r²SCAN+D3(BJ) predicts that Cd2MgO4Zn [Pmm2] has a volume of 13.5 Å³ per atom.
DFT-LDA predicts that Au2GeSe3 [Imm2] has a calculated Eg of 0.00 eV.
EAM (force field) gives AgCo8NiPt2 [P2/m] (+2% strain applied along the [010] axis) an energy relative to the unstrained structure of 1.128 meV atom⁻¹ and a σ (uniaxial, tension positive) of 1.589 GPa.
DFT (PBEsol) predicts that RbCl3 [R-3m] has a CBM effective mass of 1.53 m_0.
DFT (PBEsol) gives KTlInTiCl6 [R3] a net magnetization of 0.10 μB per atom.
DFT (PBEsol) gives zinc titanium nitride [P3m1] a volume of 10.4 Å³ per atom.
When Ce2PdIn8 (P4/mmm) at ambient pressure is measured, a = 4.695, c = 12.21 Å (powder X-ray diffraction). DFT (PBEsol) predicts that Ce2PdIn8 [P4/mmm] (at 2 GPa) has a lattice parameter a of 4.612 Å, a c of 11.92 Å, a crystallographic density Dx of 8.548 g/cm^3, a mean NN distance of 2.995 Å, a distance from cerium to the closest atom in its first coordination shell of 3.182 Å and a longest Ce bond length in the first coordination shell of 3.687 Å.
r2SCAN meta-GGA gives Al3LaPd2RhY2 [Amm2] a lattice parameter a of 4.099 Å, a lattice parameter b of 12.35 Å, a c of 7.242 Å, a crystallographic density Dx of 6.461 g/cm^3, a mean NN distance of 2.759 Å and a distance from lanthanum to the closest atom in its first coordination shell of 3.000 Å.
HSE06 hybrid DFT gives Co2FeInN [P4/mmm] (remark: doubtful) a ΔHf of 0.06 eV atom⁻¹.
r2SCAN meta-GGA gives O6RuSb2Ti [C2/m] a crystallographic density Dx of 6.321 g/cm^3, a mean NN distance of 1.996 Å, a lattice parameter a of 6.139 Å, a lattice parameter b of 5.375 Å, a c of 7.788 Å and a cell angle beta (conventional cell) of 92.86 degrees.
r²SCAN-L gives Pt2SSe5Sn [P3m1] (remark: doubtful: it includes the strain energy of another functional's geometry) a ΔHf of -0.38 eV atom⁻¹.
rVV10 gives C27H20OS2 [P-1] a lowest zone-centre optic mode frequency (negative when imaginary) of 22.27 1/cm.
DFT-LDA gives Ag2AuCsS2 [C2/c] (fixed RbAg2AuS2 cell) (remark: doubtful) a CBM effective mass of 0.47 m_0.
r²SCAN+SOC gives Cl5CsFTcTl [P4_2mc] a ΔHf of -1.43 eV atom⁻¹.
r²SCAN+rVV10 predicts that CoFe3Ni12 [P4/mmm] has a calculated Eg of 0.00 eV.
r2SCAN meta-GGA predicts that MgP2Pb [I-42d] (+2.4% strain along [001], no Poisson relaxation) has a strong-absorption onset (α = 10 μm⁻¹) of 1.456 eV, a reflectance at 589 nm of 34.81 %, a n(589 nm) of 3.118, a 589 nm extinction coefficient of 1.475, a n(193 nm) of 1.520 and a 193 nm extinction coefficient of 2.138.